| Formula | Symmetry | System | experiment | Method | Remark | Result |
|---|---|---|---|---|---|---|
| Ga₂Al₂N₃As | Pmm2 | - | - | DFT (PBEsol) | - | N(E) within ~0.2 eV of EF 0.126 states/eV per atom |
| BaVZnF6 | P312 | - | - | r2SCAN meta-GGA | - | softest optical mode frequency at q = 0 (negative if unstable) 68.43 cm^-1 |
| Zr3N2 | R-3m | +2.4% uniaxial strain along [1-100] | - | HSE06 hybrid DFT | - | softest optical mode frequency at q = 0 (negative if unstable) 103.0 cm^-1 |
| Mg₃SSeTe | Cm | - | - | MACE-MPA-0 (machine-learned potential) | - | mean atomic volume 27.9 Å3/atom |
| Cu₇Ga | Fm3̄m | - | - | GFN1-xTB (tight binding) | - | softest optical mode frequency at q = 0 (negative if unstable) 43.88 cm^-1 |
| CsAlSi | P6̄m2 | - | - | DFT (PBEsol) | - | G_VRH 21.22 GPa; Young's modulus (Voigt–Reuss–Hill average) 52.25 GPa; c11 91.75 GPa; c12 31.01 GPa; c13 4.76 GPa; c33 49.88 GPa |
| SrCu₂ | Fd3̄m | - | - | optPBE-vdW | - | N(E) within ~0.2 eV of EF 0.612 states/eV per atom |
| ThSF₂ | Pmmn | - | - | vdW-DF-cx | doubtful: it includes the strain energy of another functional's geometry | ΔHf -3.46 eV per atom |
| orthorhombic yttrium orthoaluminate | - | - | YAlO3 (P63/mmc): volume 12.34 Å³/atom (diffraction) | SevenNet-l3i5 (machine-learned potential) | - | mean atomic volume 10.5 Å3/atom |
| Au2AgIn2Sn | P-4m2 | -1.5% biaxial strain in the (001) plane | - | DFT (PBEsol) | - | softest optical mode frequency at q = 0 (negative if unstable) 40.55 cm^-1 |
| MoSi5Ge6 | P3m1 | - | - | r2SCAN meta-GGA | - | ΔHf 0.26 eV per atom |
| MgVCl₆ | R3̄ | keeping the MgCrCl₆ lattice | - | MACE-MPA-0 (machine-learned potential) | - | softest optical mode frequency at q = 0 (negative if unstable) 90.77 cm^-1 |
| Ti₂ZnSn | P4/mmm | - | - | HSE06 hybrid DFT | - | N(E) within ~0.2 eV of EF 0.644 states/eV per atom; Fermi velocity averaged over the Fermi surface 3.654 10⁵ m/s; G_VRH 52.13 GPa; Young's modulus (Voigt–Reuss–Hill average) 135.2 GPa; c11 195.3 GPa; c12 75.47 GPa |
| Au₂ZnSiTe₄ | I4̄2m | - | - | HSE06 hybrid DFT | - | mean atomic volume 29.4 Å3/atom |
| CsLiZnS₂ | C2/c | - | - | mBEEF | - | theoretical band gap 3.77 eV |
| Rb₂LaBiTe₂S₂ | P2/m | - | - | DFT-LDA | - | mean atomic volume 33.4 Å3/atom |